Simulation summary

crystal  space group  system  functional  remark  result  experiment
Sn2Ge6S3Se5  Pm  freestanding sheet, 1 layer  HSE06@PBE  -  theoretical band gap 1.52 eV  -
Mo2Se3Te  Pmm2  arsenic atom occupying a selenium lattice site (As_Se) (site 1 of 3), 8.33% As  LDA  -  theoretical maximum gap around the Fermi energy 0.265 eV; theoretical E_LUMO − E_HOMO 0.000 eV  Mo2Se3Te (alloy, P63/mmc): optical gap = 1.42 eV (1 layer, photoluminescence peak)
PbSnSeTe  R3m  neutral tellurium-site vacancy (V_Te), 28-atom cell  HSE06@PBE  -  net spin magnetization integrated over the cell 0.000 μB; highest spin moment of any atom 0.000 μB  -
CaAgCoAs2  I-4m2  (100) surface plane, 4.1 Å film  PBEsol  -  surface energy 0.67 J/m2  -
fcc Ti  -  (001) surface plane, 6.1 Å film  PBEsol  -  work function Φ 4.07 eV  Ti (P63/mmc): work function = 4.3 eV (typical literature value)
Hf3TiN4  I4/mmm  oxygen atom occupying a nitrogen lattice site (O_N) (next to 4 Hf and 2 Ti), 1 in 16  PBE  -  average DOS within approximately ±0.4 eV of the Fermi level 0.376 states/eV per atom  -
CuPt-ordered InAlP2  R3m  (11-20) surface, 10.1 Å film  HSE06@PBE  -  EA 4.08 eV  -
InBr3  C2/m  freestanding sheet, 1 layer  HSE06@PBE  -  theoretical band gap 4.03 eV  -
MgCdZn2Si2O8  C2  -  MACE-MPA-0+D3(BJ) (machine-learned potential)  doubtful: it relaxed to a cell whose proportions differ from the given one's by over 8%  shear modulus (VRH average) 31.71 GPa; E_Hill 84.62 GPa; highest Gamma-point phonon wavenumber of the calculated cell 890.8 cm^-1; formation energy referenced to the I212121 phases of CdZnSiO4 and MgZnSiO4 10.89 meV/atom; Poisson's ratio νH in the Hill approximation 0.334; longitudinal sound velocity vl (polycrystalline) 5.286 km s⁻¹  -
Sc3In2N5  I4/mmm  (110) surface plane, 9.1 Å film  LDA  -  EA 3.77 eV  -
Ti4CN3  Cmmm  neutral nitrogen-site vacancy (V_N) (site 2 of 2), 32-atom cell  r2SCAN  -  average displacement of first-nearest-neighbor atoms away from the defect site 0.066 Å; greatest distance moved by any host atom 0.073 Å  -
WMo3S8  Pmm2  neutral native molybdenum interstitial (Mo_i), 24-atom cell, from the pure elements  PBE+D3(BJ)  -  defect formation enthalpy ΔHf 2.20 eV  -